First-principles data

compound, space group, system, theory, remark, volume [Å3/atom], lab value
orthorhombic perovskite MgGeO3, -, -, SCAN+rVV10, -, 9.1, "MgGeO3 (C2/c): volume = 10.88 Å³/atom (293 K, diffraction)"
TaPtAl, F-43m, -, mBEEF, -, 17.8, -
Na2MoO2Te2, C2/c, -, hybrid DFT (HSE06), -, 28.3, -
K2Mg3PbP4, C222, -, DFT (PBEsol), -, 25.6, -
TaIr4Al5, P4/mmm, -, hybrid DFT (HSE06), -, 13.9, -
TaMoRhPt, Pmmm, -, PET-OMAD-S (machine-learned potential), -, 15.0, -
Ta3Nb4, I4/mmm, biaxially strained by +0.75% in the (110) plane, DFT (r2SCAN), -, 18.1, -
Sr3Ti2ZrO9, P-3m1, biaxially strained by +1.2% in the (0001) plane, rigid-ion Morse (force field), -, 13.0, -
Al2ZrO5, Cmcm, biaxially strained by +0.5% in the (001) plane, OFR2, -, 11.2, -
RuPtO4, Cmmm, biaxially strained by -1.2% in the (001) plane, r2SCAN+SOC, -, 10.5, -
LiMgBi, P63mc, -, PET-OMAD-S+D3(BJ) (machine-learned potential), -, 23.5, -
cubic CdSe, F-43m, -3% axial strain in the [111] direction, DFT (PBEsol), -, 27.9, unstrained CdSe (P63mc): volume = 28.05 Å³/atom (diffraction)
Ge2N2O, Cmc21, +2% axial strain in the [010] direction, PET-MAD-S 1.6 (machine-learned potential), -, 14.0, unstrained Ge2N2O (Cmc21): volume = 13.68 Å³/atom (diffraction)
HgMn3Se3Te, P3m1, -, DFT (r2SCAN), not the ground state, 28.1, -
CsNa2RhCl6, R-3, at 6 GPa, hybrid DFT (HSE06), -, 23.6, -
Sr4Sb2O, I4mm, -, SevenNet-l3i5 (machine-learned potential), -, 31.2, -
BaAg2Ga, R-3m, -, hybrid DFT (HSE06), -, 27.3, -
Nb2RuAg, P4/mmm, -, hybrid DFT (HSE06), -, 16.1, -
Cu4LiI5, R-3m, -, GFN1-xTB (tight binding), -, 24.6, -
Zr2O, P-31m, -, r2SCAN+D3(BJ), -, 15.7, -
ScIn2YN4, R3m, -, MACE-MPA-0 (machine-learned potential), -, 13.2, -
V3Ir5, Amm2, -, MACE-MPA-0 (machine-learned potential), -, 14.0, -
Ga2SeS2, Cm, -, hybrid DFT (HSE06), -, 25.7, -
Mg3ZnSi2O8, R-3m, -, PET-OMAD-S (machine-learned potential), -, 9.5, -